{"formula": "LaAgO2", "sg": "R-3m", "xc": "r²SCAN", "cell volume per atom [Å³/atom]": 19}
{"formula": "tetragonal silicon ditelluride", "sg": "I41/acd, #142", "case": "NM calculation", "xc": "r²SCAN+rVV10", "cell volume per atom [Å³/atom]": 34}
{"formula": "monoclinic Cs2TeBrClF4", "sg": "P21/c, #14", "xc": "r²SCAN", "cell volume per atom [Å³/atom]": 29}
{"formula": "tetragonal Ni2InSi2", "sg": "I4/mmm, #139", "xc": "r²SCAN", "cell volume per atom [Å³/atom]": 15}
{"formula": "SrCaYBiO6", "sg": "P-1", "xc": "r²SCAN", "cell volume per atom [Å³/atom]": 14}
{"formula": "orthorhombic K2AcF5", "sg": "Cmcm, #63", "xc": "r²SCAN", "cell volume per atom [Å³/atom]": 19}
{"formula": "Au7Al4S10", "sg": "Ibam", "xc": "r²SCAN", "cell volume per atom [Å³/atom]": 23}
{"formula": "tetragonal NaLiSrRuSi", "sg": "P4/nmm, #129", "xc": "r²SCAN", "cell volume per atom [Å³/atom]": 27}
{"formula": "trigonal Li2Mg3Ni", "sg": "P-3m1, #164", "xc": "r²SCAN", "cell volume per atom [Å³/atom]": 17}
{"formula": "La3Cu3Sb4", "sg": "I-43d", "xc": "r²SCAN+rVV10", "cell volume per atom [Å³/atom]": 24}
{"formula": "tetragonal KNdCl4", "sg": "P4/mmm, #123", "xc": "r²SCAN+rVV10", "cell volume per atom [Å³/atom]": 28}
{"formula": "monoclinic TiSnWO7", "sg": "P21/c, #14", "xc": "r²SCAN+rVV10", "cell volume per atom [Å³/atom]": 11}
{"formula": "Nb2Mo2Co3NiSi4", "sg": "P1", "xc": "r²SCAN", "cell volume per atom [Å³/atom]": 12}
{"formula": "AgIn3As2S2", "sg": "P-4m2", "xc": "r²SCAN+rVV10", "cell volume per atom [Å³/atom]": 26}
{"formula": "HgHfO3", "sg": "R-3c", "xc": "r²SCANh", "cell volume per atom [Å³/atom]": 13}
{"formula": "monoclinic Cu2CdSiS4", "sg": "Pc, #7", "xc": "r²SCAN", "cell volume per atom [Å³/atom]": 19, "measured": "Cu2CdSiS4 (Pmn21): volume = 19.24 Å³/atom (diffraction)"}
{"formula": "trigonal Li12Ag36Po5Te2", "sg": "P-3, #147", "xc": "r²SCAN", "cell volume per atom [Å³/atom]": 21}
{"formula": "Ta10Nb5HgBi2", "sg": "P4/mmm", "xc": "r²SCAN", "cell volume per atom [Å³/atom]": 20}
{"formula": "triclinic Mg6Ge9N16", "sg": "P1, #1", "xc": "r²SCANh", "cell volume per atom [Å³/atom]": 12}
{"formula": "orthorhombic Ti16Ge7OsO48", "sg": "P222, #16", "xc": "HSE06", "cell volume per atom [Å³/atom]": 20}
{"formula": "CsCdBi", "sg": "P4/nmm", "xc": "r²SCAN+rVV10", "cell volume per atom [Å³/atom]": 38}
{"formula": "Cs4Hf5O12", "sg": "P-3m1", "xc": "r²SCAN+rVV10", "cell volume per atom [Å³/atom]": 17}
{"formula": "trigonal TlLaO3", "sg": "P3m1, #156", "xc": "r²SCAN", "cell volume per atom [Å³/atom]": 15}
{"formula": "monoclinic UHf23CO23N16", "sg": "Pm, #6", "xc": "r²SCANh", "cell volume per atom [Å³/atom]": 14}
{"formula": "monoclinic Pd5Se4", "sg": "C2/m, #12", "xc": "r²SCAN", "cell volume per atom [Å³/atom]": 18}
{"formula": "triclinic Sn2ClF5", "sg": "P1, #1", "xc": "optB86b-vdW", "cell volume per atom [Å³/atom]": 17}
{"formula": "rhombohedral Hf4Zr8C8S5", "sg": "R3m, #160", "xc": "r²SCAN", "cell volume per atom [Å³/atom]": 15}
{"formula": "orthorhombic Gd3Mg2Si3O11N", "sg": "F222, #22", "xc": "r²SCAN", "cell volume per atom [Å³/atom]": 11}
{"formula": "InAlI4", "sg": "I-4", "xc": "HSE06", "cell volume per atom [Å³/atom]": 51}
{"formula": "Na26ScNb7O32", "sg": "P1", "xc": "r²SCAN", "cell volume per atom [Å³/atom]": 12}
{"formula": "orthorhombic ordered Sn0.125Ge0.5Si0.375", "sg": "Amm2, #38", "xc": "r²SCAN+rVV10", "cell volume per atom [Å³/atom]": 23}
{"formula": "orthorhombic Li3TlGa2O6", "sg": "Cmc21, #36", "xc": "r²SCAN+rVV10", "cell volume per atom [Å³/atom]": 11}